C4H7N3O6 (P21/c): theory against experiment

Volume
- calculated, r²SCAN+rVV10: 9.51 Å³/atom
- measured: 10.06 Å³/atom (100 K, diffraction)